formula & symmetry & case & theory & remark & result & measured \\
\hline
3R-S2Ta & R3m, no. 160 & 2D sheet, 2-layer stack & r²SCAN+D3(BJ) & - & cleaving energy 0.46 J/m^2 & - \\
NiAs-type CrTe & P63/mmc & - & PBEsol & - & volume 20.9 A^3/atom & volume = 21.31 Å³/atom (diffraction) \\
FeN & - & film with its surfaces parallel to the (110) planes, thickness ≈ 9 Å, Mn substituted for the outermost Fe & revPBE & - & electron work function 4.97 eV & - \\
2H beta-GaSe & - & 2D sheet, 3-layer stack & PBE+D3(BJ) & - & CBM depth below vacuum 4.04 eV & GaSe (phase not stated): electron affinity = 3.35 eV \\
monoclinic BaBiO3 & C2/m & neutral Bi vacancy (site 1 of 2), 30-atom cell & PBE & - & average nearest-neighbor outward relaxation at the defect site 0.110 Å; maximum atomic displacement in the host lattice 0.310 Å & - \\
AgInBi & Imm2 & (010) surface, 10.6 Å film & PBEsol & - & specific surface energy 0.55 J/m^2 & - \\
LiNa2O6Rh3 & C2/m, no. 12 & - & revPBE & - & theoretical electronic band gap 1.33 eV & - \\
Ge3Si5W4 & Amm2, no. 38 & neutral V(W) defect (next to 1 Ge and 9 Si), 24-atom supercell & optB88-vdW & - & mean density of states in a window of roughly ±0.4 eV centred on EF 0.234 states/eV per atom & - \\
SSeW & P-6m2, no. 187 & neutral W(S) defect, 24-atom supercell & r2SCAN & - & net magnetic moment of the simulation cell (spin only) 2 μ_B; max. atomic spin moment ms 1.476 μ_B & - \\
Ta5NbFe7 & R3m & - & PBEsol & - & magnetic moment 0.61 μB/atom & - \\
GeSi7Ta2W2 & Cm, no. 8 & - & WC & doubtful: it includes the strain energy of another functional's geometry & formation energy per atom -0.39 eV per atom & - \\
O2Sn & P3121, no. 152 & - & PBEsol & - & volume 16.5 A^3/atom & O2Sn (P42/mnm): volume = 11.92 Å³/atom (diffraction) \\
HfIrSi2 & Pmn21 & (010) surface, 11.5 Å film & PBEsol & doubtful: it includes the strain energy of another functional's geometry & specific surface energy 1.89 J/m^2 & - \\
Al5Co & P2/m, no. 10 & neutral Al(Co) defect, 36-atom cell, Al-rich growth conditions & PET-OMat-S (machine-learned potential) & - & E_f 0.19 eV & - \\
Cl6Cs5Rb & P-3m1, no. 164 & I(Cl) defect (site 3 of 3), 1/18 substitution & PBE & doubtful: it includes the strain energy of another functional's geometry & ΔE_sub 0.85 eV & - \\
MoTe2 & P21/m, no. 11 & - & PBE+D3(BJ) & - & volume 24.0 A^3/atom & MoTe2 (P63/mmc): volume = 24.96 Å³/atom (diffraction) \\
Ge3N8Si3 & Cc, no. 9 & Se(N) defect (site 4 of 8), 1/16 substitution & PBEsol & - & a 8.210 Å; b-axis lattice constant 14.45 Å; c lattice constant 5.768 Å; mean distance between the dopant and its 3 nearest neighbours 2.263 Å; relative change in mean atomic volume 6.916 % & - \\
Sr2Bi2O4BrCl & Amm2 & - & r2SCAN & doubtful: it includes the strain energy of another functional's geometry & formation energy per atom -2.19 eV per atom & - \\
CuInSe2 & P3m1, no. 156 & Cd(In) defect, +1% biaxial strain in the (0001) plane (indexed on the ordered cell), 11.1% Cd doping & PBEsol & - & a 4.108 Å; c lattice constant 6.688 Å; mean distance between the dopant and its 4 nearest neighbours 2.659 Å; relative change in mean atomic volume 0.111 % & - \\
Pt2Al3 & P-3m1 & (10-10) surface, 3.6 Å film & PBEsol & - & average nearest-neighbor distance 2.461 Å; distance between the top and bottom atomic planes of the slab 2.310 Å; shortest interatomic distance 2.441 Å & - \\
WMoTe4 & - & sheet & HSEsol & - & theoretical electronic band gap 1.50 eV & - \\
(001) Ag surface & - & slab thickness = 4.0 Å & PBE & - & mean density of states in a window of roughly ±0.2 eV centred on EF 0.314 states/eV per atom & - \\
HgMg2O4Zn & Pmmm, no. 47 & Sb(Mg) defect (site 1 of 2), 12.5% Sb doping, +1% biaxial strain in the (100) plane & optB88-vdW & - & mean density of states in a window of roughly ±0.4 eV centred on EF 0.048 states/eV per atom & - \\
Pd3Pt5 & P2/m, no. 10 & - & PBE & doubtful & mean density of states in a window of roughly ±0.4 eV centred on EF 1.488 states/eV per atom & - \\
(10-10) AlCu surface & R-3m, no. 166 & slab thickness = 4.0 Å & PBE & - & specific surface energy 1.10 J/m^2 & - \\
(100) Ag2GeS3 surface & Cmc21, no. 36 & slab thickness = 11.7 Å & PBEsol & - & valence band maximum below the vacuum level 5.60 eV & - \\
Bi2Cl2IP & Pmn21, no. 31 & 2D sheet, layer number N = 1 & SevenNet-l3i5+D3(BJ) (machine-learned potential) & - & cleaving energy 0.33 J/m^2 & - \\
orthorhombic FeTe2 & - & - & MACE-MPA-0 (machine-learned potential) & - & volume 20.6 A^3/atom & volume = 21.44 Å³/atom (diffraction) \\
CoFe3MnNi3 & P-4m2, no. 115 & - & r2SCAN & - & magnetic moment 1.98 μB/atom & - \\
(100) face-centered tetragonal In surface & - & slab thickness = 6.7 Å & r2SCAN & - & theoretical electronic band gap 0.00 eV & bulk In (I4/mmm): band gap = 0 eV (a metal, no gap) \\
Rb2S & Pnma & (010) surface, 5.0 Å film & SCAN & - & theoretical electronic band gap 1.53 eV & - \\
La3Y3Nb2O14 & C2 & - & WC & doubtful & electron effective mass m* 1.59 mₑ & - \\